Calculated properties

1. Sc₂In₂SeS₃Te₂, 2D sheet: r²SCAN calculated direct gap E_g,dir 0.592 eV
2. InTe, sheet, on the lattice of InSe: HSE06@PBE calculated direct gap E_g,dir 2.269 eV
3. SnSSe in P2₁/m, #11: GW (G0W0@PBE) calculated direct gap E_g,dir 1.387 eV
4. Zn₄S₃O in Cm, #8: PBEsol+D3 calculated direct gap E_g,dir 0.842 eV
5. 4H-Si in P6₃/mmc, #194: r²SCAN calculated direct gap E_g,dir 1.624 eV [experimental value: Si (Fd-3m): smallest direct gap = 3.35 eV (298 K, unstrained, E0' transition at zone centre)]
6. YBi2O4Cl in P4/mmm: PBE0@PBE calculated direct gap E_g,dir 3.441 eV
7. Ba₃Sn₂ in P4₃2₁2, #96: PBE0@PBE calculated direct gap E_g,dir 1.618 eV
8. Ba₂BiNbO₆ in Amm2, #38: GGA-PBE calculated direct gap E_g,dir 0.918 eV [experimental value: Ba2BiNbO6 (double perovskite, R-3): smallest direct gap = 3.24 eV (film, UV-vis transmission and reflection)]
9. alpha-MgSO₄, +1.8% shear strain between [010] and [100]: GGA-PBE calculated direct gap E_g,dir 5.523 eV
10. SnSi₃ in P3m1, #156, +0.8% uniaxial strain along [11-20]: MS2 calculated direct gap E_g,dir 0.581 eV
11. HgZn5S6 in P3m1: mBJ calculated direct gap E_g,dir 2.055 eV
12. GeSiO₄ in Cmmm, #65: HSE06@PBE calculated direct gap E_g,dir 4.900 eV
13. HfZr3O8 in P-4m2: HSE06@PBE calculated direct gap E_g,dir 6.182 eV
14. CaSrO₄ in I422, #97, +3% uniaxial strain along [001]: vdW-DF2 calculated direct gap E_g,dir 2.640 eV
15. Pb₂SnTiO₆ in R3m, #160, -0.8% uniaxial strain along [0001]: GGA-PBE calculated direct gap E_g,dir 2.586 eV
16. cubic PbTiO₃ in Pm3̄m, #221: HSE calculated direct gap E_g,dir 2.732 eV
17. Bi₂S₃ in R3̄m, #166, -2% uniaxial strain along [11-20]: DFT-LDA calculated direct gap E_g,dir 0.435 eV [experimental value: Bi2S3 (Pnma): smallest direct gap = 1.7 eV (electrodeposited film)]
18. CsCl-type TlBr: B3LYP calculated direct gap E_g,dir 2.794 eV [experimental value: smallest direct gap = 3.02 eV]
19. YTaO₄ in C2/m, #12: r²SCAN calculated direct gap E_g,dir 4.836 eV [experimental value: YTaO4 (C2/c): optical gap = 5.0 eV (single crystal, absorption edge from Tauc plots of polarized transmittance)]
20. In₄P₃As in Cm, #8, +0.5% biaxial strain in the (001) plane: rSCAN calculated direct gap E_g,dir 0.752 eV
21. wurtzite ZnO in P63mc: PBE+D3 calculated direct gap E_g,dir 0.968 eV [experimental value: band gap = 3.2 eV (300 K)]
22. WMoS₄ in P6̄m2, #187, +3% biaxial strain in the (0001) plane: LDA+SOC calculated direct gap E_g,dir 1.015 eV [experimental value: unstrained WMoS4 (alloy, P63/mmc): smallest direct gap = 1.85 eV (photoluminescence)]
23. Cu₂ZnHfS₄ in I4̄, #82, +2% uniaxial strain along [110], other dimensions held: GGA-PBE calculated direct gap E_g,dir 1.571 eV
24. In3ScO6 in R3: mBJ calculated direct gap E_g,dir 3.891 eV